{"compound": "HfAl2BaO6", "space_group": "R32, #155", "system": "under 6 GPa", "method": "HSE06@PBE", "calculated smallest direct gap [eV]": 5.075}
{"compound": "NiPtFe6", "space_group": "P4/mmm, #123", "system": "under biaxial strain of +2% in the (001) plane, other dimensions fixed", "method": "optB88-vdW", "net magnetic moment [μB/atom]": 2.1}
{"compound": "AlInSb2", "space_group": "P-4m2, #115", "system": "(001) biaxial strain, ε = -0.75%", "method": "GW (G0W0 from PBE)", "calculated smallest direct gap [eV]": 0.816}
{"compound": "TiSiO4", "space_group": "P2, #3", "system": "(010) biaxial strain, ε = +1%", "method": "GGA-PBE", "longest distance from Si to its first shell of neighbours [Å]": 1.638, "strain normal to the (010) plane [%]": -0.290}
{"compound": "Au2NiSn", "space_group": "Fm-3m", "method": "MACE-MPA-0 (machine-learned potential)", "volume [Å³/atom]": 17}
{"compound": "2H-InCuO2", "system": "(0001) biaxial strain, ε = +3.6%", "method": "GGA-PBE", "energy relative to the unstrained cell [meV/atom]": 18.54, "mean in-plane stress, positive in tension [GPa]": 5.503}
{"compound": "Ga2Zn3O6", "space_group": "R3m, #160", "system": "(0001) biaxial strain, ε = +1%", "method": "GGA-PBE", "strain normal to the (0001) plane [%]": -0.759}
{"compound": "Ta2YTiO8", "space_group": "C2, #5", "method": "GGA-PBEsol", "elastic Debye temperature [K]": 429.6}
{"compound": "Ag4FCl3", "space_group": "P4/mmm, #123", "system": "(110) biaxial strain, ε = +0.5%", "method": "GGA-PBEsol", "lattice constant a [Å]": 3.798, "lattice constant c [Å]": 10.49, "density [g/cm³]": 6.110, "mean distance to the nearest neighbour [Å]": 2.493, "shortest distance from F to its first shell of neighbours [Å]": 2.376, "longest distance from F to its first shell of neighbours [Å]": 2.376}
{"compound": "YTaO4", "space_group": "Cmmm", "method": "r2SCAN meta-GGA", "formation energy [eV/atom]": -3.4, "experiment": "YTaO4 (M' monoclinic, P2/c): formation enthalpy = -2067 kJ/mol (powder, 298 K, oxide melt solution calorimetry with literature oxide enthalpies)"}
{"compound": "γ-InSe", "system": "under 1.5 GPa", "method": "PET-OMAD-S+D3(BJ) (machine-learned potential)", "lowest optical phonon at the zone centre (negative if imaginary) [cm⁻¹]": 32.63}
{"compound": "Ga3MnY8", "space_group": "P6_3mc, #186", "method": "GGA-PBE", "net magnetic moment [μB/atom]": 0.1}
{"compound": "ScInN2", "space_group": "P4/mmm", "system": "-1% uniaxial strain along [001]", "method": "GGA-PBE", "calculated band gap [eV]": 0.7}
{"compound": "Cs2Au2Br3Cl3", "space_group": "Fmm2", "method": "PBE+D3(BJ)", "formation energy [eV/atom]": -1.1}
{"compound": "CrSSe", "space_group": "P3m1", "system": "-4.5% biaxial strain in the (0001) plane", "method": "rev-vdW-DF2", "strain normal to the (0001) plane [%]": 5.554}
{"compound": "Zn2Li2PAs", "space_group": "R3m, #160", "method": "GGA-PBE", "volume [Å³/atom]": 17}
{"compound": "ZrC", "space_group": "P6_3/mmc, #194", "system": "under 10 GPa", "method": "optB86b-vdW", "density of states at the Fermi level [states/eV per atom]": 0.147}
{"compound": "In3P2As", "space_group": "P3m1, #156", "method": "GFN1-xTB (tight binding)", "elastic constant C44 [GPa]": 17.86, "Poisson's ratio (Hill average)": 0.350, "Vickers hardness (empirical estimate) [GPa]": 3.145, "longitudinal speed of sound in a polycrystal [km/s]": 4.276, "transverse speed of sound in a polycrystal [km/s]": 2.056, "elastic Debye temperature [K]": 229.3}
{"compound": "Pb2Si3C3Sn2", "space_group": "R3m, #160", "method": "GGA-PBEsol", "density of states within about 0.2 eV of the Fermi level [states/eV per atom]": 0.221}
{"compound": "TlGaO2", "space_group": "Fd-3m", "system": "at 5 GPa", "method": "HSE06@PBE", "calculated band gap [eV]": 3.6}
{"compound": "Zn2CdMgS4", "space_group": "P3m1, #156", "system": "-1.5% strain applied along the [0001] axis", "method": "GLLB-SC", "calculated band gap [eV]": 3.2}
{"compound": "Cd3MgTe4", "space_group": "P3m1, #156", "system": "+3% strain applied along the [11-20] axis", "method": "MACE-MPA-0 (machine-learned potential)", "energy relative to the unstrained cell [meV/atom]": 3.124, "uniaxial stress, positive in tension [GPa]": 0.922}
{"compound": "hcp Sc", "space_group": "P6_3/mmc, #194", "system": "(10-10) biaxial strain, ε = +2.25%", "method": "MACE-MPA-0 (machine-learned potential)", "energy relative to the unstrained cell [meV/atom]": 6.948, "mean in-plane stress, positive in tension [GPa]": 1.984}
{"compound": "InScCS", "space_group": "P3m1, #156", "method": "r²SCAN+rVV10", "calculated band gap [eV]": 1.1}